DFT results

Al3Ga2P4As (R3m) / LAK (remark: doubtful: it includes the strain energy of another functional's geometry) / E_form -0.7 eV atom⁻¹
Ag5Ba (P6/mmm), +1.6% biaxial strain in the (0001) plane / PBEsol (remark: doubtful) / mean density of states in a window of roughly ±0.2 eV centred on E_F 0.522 states/eV per atom
ordered Ge0.5Si0.5O2 (F-43m) / PBEsol / static ε_r 4
ordered Ga0.5Al0.5Sb (Pm), -0.8% uniaxial strain along [010] / CHGNet 0.3.0 (machine-learned potential) / V/N 30 Å³/atom
In3P2As (P-3m1) / PET-OMAD-S (machine-learned potential) / E_form 0.0 eV atom⁻¹
Cd6S3Se2Te (P3m1) / Stillinger-Weber (force field) (remark: without LO-TO splitting) / highest phonon wavenumber at q = 0 (without LO–TO splitting) 364 cm^-1
AlZnCuMn (P4mm), at 12 GPa / MACE-MPA-0 (machine-learned potential) / V/N 12 Å³/atom
ordered Hf0.25Zr0.75O2 (P-4m2) / GW (G0W0@PBE) / calculated minimum direct band gap 5.712 eV
PbHfSr2O6 (Pmm2) / PBEsol / V/N 15 Å³/atom
ordered WZr0.5Ti0.5N2 (Pmm2) / PBEsol / mean density of states in a window of roughly ±0.2 eV centred on E_F 0.480 states/eV per atom
TaNb2CN2 (I4mm), on the lattice of Nb2VCN2 / r2SCAN / average nearest-neighbor distance 2.124 Å / average nearest-neighbor distance at the 6-coordinate Ta site 2.175 Å
ordered Ti0.5Zr0.5SSe (P3m1) / PET-OMat-S+D3(BJ) (machine-learned potential) / V/N 21 Å³/atom
AlCo2W (Fm-3m), no spin / LDA (remark: doubtful: it includes the strain energy of another functional's geometry) / energy difference ΔE relative to the calculation started from ferromagnetic (FM) order 17.09 meV per Co atom
CrPdO2 (C2/m), -1% biaxial strain in the (001) plane / PBEsol / distance from O to its farthest first-shell neighbor 2.000 Å / out-of-plane strain normal to (001) 0.571 %
hexagonal Pt2Si, +3.6% uniaxial strain along [0001] / r2SCAN / V/N 15 Å³/atom [measured: unstrained Pt2Si (I4/mmm): volume 15.49 Å³/atom (diffraction)]
MoSeTe (P6_3mc), at 2 GPa / rev-vdW-DF2 / electron band mass 0.50 mₑ